We ran r²SCAN on CoGaAl2 (space group P42/mnm) and found that its calculated energy gap is 0.00 eV. When monoclinic AlGaO3 (space group C2/m) is calculated with r2SCANh, the calculated energy gap is 5.01 eV. Experiment gives AlGaO3 (alloy, R-3c) a band gap of 6.45 eV (film, XPS energy-loss onset).